First-principles data

## ordered Sn0.5Ge0.5Se0.5Te0.5 [R3m, no. 160]
r2SCAN results
remark: doubtful
hole mass (harmonic mean over directions): 0.186 m_e

## CSe2 (carbon diselenide) [Pnma, no. 62]
HSE06 results
calculated smallest direct gap: 2.919 eV

## Pt2Ni3Pb4 [P3m1, no. 156], -1.5% (0001) biaxial strain
PBEsol results
volume: 18.3 Å³ per atom

## Ta2Ru7Co [P3m1, no. 156]
r2SCAN results
density: 13.23 g/cm³
mean distance to the nearest neighbour: 2.631 Å
lattice constant a: 2.743 Å
lattice constant c: 21.73 Å
mean distance from the Ta site to its 12 nearest neighbours: 2.774 Å

## Nb6Pd3Au [Amm2, no. 38]
optB88-vdW results
remark: doubtful
density of states within about 0.2 eV of the Fermi level: 0.817 states/eV per atom

## FeIr2Al4 [P4/mmm, no. 123]
r2SCAN results
density of states within about 0.4 eV of the Fermi level: 0.292 states/eV per atom
energy relative to the I4/mmm order: -20.40 meV/atom

## Ti5Ge3Se [P63/mcm, no. 193]
r2SCAN results
density: 6.178 g/cm³
mean distance to the nearest neighbour: 2.585 Å
lattice constant a: 7.751 Å
lattice constant c: 5.540 Å
mean distance from the Se site to its 6 nearest neighbours: 2.517 Å

## Zr3Pt3Ge2Si [P-62m, no. 189]
PBEsol results
bulk modulus: 191 GPa

## LiBSe2 [I-42d, no. 122], under uniaxial strain of -0.5% in the [001] direction
LDA results
mean electron effective mass: 0.39 electron masses

## AgIn2Br7 [R-3m, no. 166]
vdW-DF-cx results
formation energy: -0.74 eV per atom

## U2Pt2Sn [P4/mbm, no. 127]
HSE06 results
calculated band gap: 0.00 eV
experimental value: U2Pt2Sn (P42/mnm): band gap 0 eV (a metal, no gap)

## Pb3Si13 [R3m, no. 160]
r2SCAN results
volume: 23.2 Å³ per atom

## BaCa2Cu2Ga2 [R-3m]
r2SCAN results
density of states within about 0.2 eV of the Fermi level: 0.680 states/eV per atom

## Hf2CoIn [P4/mmm, no. 123], spin polarisation off
HSE06 results
density of states within about 0.4 eV of the Fermi level: 0.718 states/eV per atom

## LiNbS2 [P-6m2]
r2SCANh+SOC results
volume: 16.2 Å³ per atom
experimental value: LiNbS2 (P63/mmc): volume 15.49 Å³/atom (diffraction)

## Co2Cu4Al [C2/m, no. 12], -3% (001) biaxial strain
EAM (force field) results
remark: doubtful: it relaxed to a cell whose proportions differ from the given one's by over 8%
volume: 11.8 Å³ per atom